{"compound": "triclinic WSe3", "space_group": "P-1", "method": "PET-OMAD-S (machine-learned potential)", "remark": "without LO-TO splitting", "top zone-centre optical mode [cm-1]": 285}
{"compound": "galena (PbS)", "system": "ε_[001] = +2.4%, uniaxial", "method": "GLLB-SC", "effective mass of electrons [mₑ]": 0.20, "experiment": "unstrained PbS (Fm-3m): electron mass = 0.1 m_e"}
{"compound": "CuCrF5", "space_group": "Pnma", "method": "PBE+U", "a-axis length [Å]": 6.244, "lattice parameter b [Å]": 7.655, "unit-cell parameter c [Å]": 8.008}
{"compound": "NbZn3", "space_group": "Pm-3m", "system": "on the lattice of MnZn3", "method": "LDA+SOC", "DOS within ~0.2 eV of E_F [states/eV per atom]": 0.297, "Fermi-surface average of v_F [10⁵ m/s]": 6.083}
{"compound": "Tl4Ga4Se6TeS", "space_group": "Amm2", "method": "PET-MAD-S 1.6 (machine-learned potential)", "enthalpy of formation [eV atom⁻¹]": -0.7}
{"compound": "orthorhombic CoNiGe2", "space_group": "Pmn21", "method": "PW91", "cell volume per atom [A^3/atom]": 14}
{"compound": "CrS2BiO8", "space_group": "Aem2", "method": "r2SCAN", "maximum local spin moment [μ_B]": 1.180}
{"compound": "orthorhombic ZrMoN2", "space_group": "Pmm2", "method": "LDA", "DOS within ~0.2 eV of E_F [states/eV per atom]": 0.114}
{"compound": "trigonal ZrTi2S6", "space_group": "P-3m1", "method": "PBE+rVV10L", "remark": "doubtful: the gap is so narrow that the bands may be crossed or inverted", "calculated energy gap [eV]": 0.1}
{"compound": "tetragonal CaPd2As2", "space_group": "I4/mmm", "system": "+1% (001) biaxial strain", "method": "PBE", "lowest ω_opt(Γ) (< 0 if imaginary) [cm-1]": 10.52}
{"compound": "CdCl2-type NiCl2", "space_group": "R-3m", "method": "rVV10", "density ρ [g cm⁻³]": 3.574, "mean NN distance [Å]": 2.419, "a-axis length [Å]": 3.503, "unit-cell parameter c [Å]": 17.00, "mean Ni-site bond distance (CN = 6) [Å]": 2.419, "experiment": "density = 3.55 g/cm³, a = 3.48 Å"}
{"compound": "monoclinic Mg5Hg", "space_group": "P2/m", "method": "PET-OMat-S (machine-learned potential)", "bulk modulus K [GPa]": 37}
{"compound": "antifluorite Li2O", "method": "PBEsol", "cell volume per atom [A^3/atom]": 8, "experiment": "volume = 8.19 Å³/atom (diffraction)"}
{"compound": "tetragonal Hf2ZrTiSe8", "space_group": "I-42m", "method": "PBEsol", "enthalpy of formation [eV atom⁻¹]": -1.0}
{"compound": "tetragonal Cu4SnAs", "space_group": "P4mm", "method": "MACE-MPA-0 (machine-learned potential)", "cell volume per atom [A^3/atom]": 15}
{"compound": "monoclinic GaAl6P7", "space_group": "Cm", "method": "MACE-MPA-0+D3(BJ) (machine-learned potential)", "lowest ω_opt(Γ) (< 0 if imaginary) [cm-1]": 85.98}
{"compound": "Rb2PbGeO4", "space_group": "C2", "system": "on the lattice of Cs2PbGeO4", "method": "mBJ", "calculated energy gap [eV]": 3.9}
{"compound": "Sc3BiO6", "space_group": "R-3", "system": "R3 order with 12% unlike pairs", "method": "MACE-MPA-0 (machine-learned potential)", "transverse elastic wave velocity in the polycrystal [km s⁻¹]": 3.077, "elastic-constant Debye temperature T_D [K]": 435.6}
{"compound": "orthorhombic TaNbP2", "space_group": "Pmm2", "system": "-3% (001) biaxial strain, out-of-plane dimension fixed", "method": "PET-OMAD-S (machine-learned potential)", "total energy per atom referenced to zero strain [meV atom⁻¹]": 45.06, "average in-plane stress (σ_xx + σ_yy)/2 (tensile > 0) [GPa]": -16.64}
{"compound": "cubic Li3Bi", "method": "r2SCAN", "remark": "without LO-TO splitting", "top zone-centre optical mode [cm-1]": 314}
{"compound": "InTl2GaSe4", "space_group": "P2/m", "method": "PBEsol", "cell volume per atom [A^3/atom]": 25}
{"compound": "trigonal ScAlN2", "space_group": "P3m1", "system": "keeping the AlGaN2 lattice", "method": "PBE0", "calculated minimum vertical band gap [eV]": 5.071}
{"compound": "rhombohedral Y2ScAlN4", "space_group": "R-3m", "system": "+0.5% (10-10) biaxial strain", "method": "PBE", "unit-cell parameter c [Å]": 31.93, "density ρ [g cm⁻³]": 5.106, "mean NN distance [Å]": 2.270, "distance from aluminum to the closest atom in its first coordination shell [Å]": 2.181, "maximum first-shell bond length around aluminum [Å]": 2.217, "(10-10) out-of-plane strain [%]": -0.362}
{"compound": "BaSc4Si3", "space_group": "P4/mmm", "method": "PBE", "density ρ [g cm⁻³]": 3.495, "mean NN distance [Å]": 2.845, "a-axis length [Å]": 4.600, "unit-cell parameter c [Å]": 9.013, "mean Sc-site bond distance (CN = 11) [Å]": 3.164}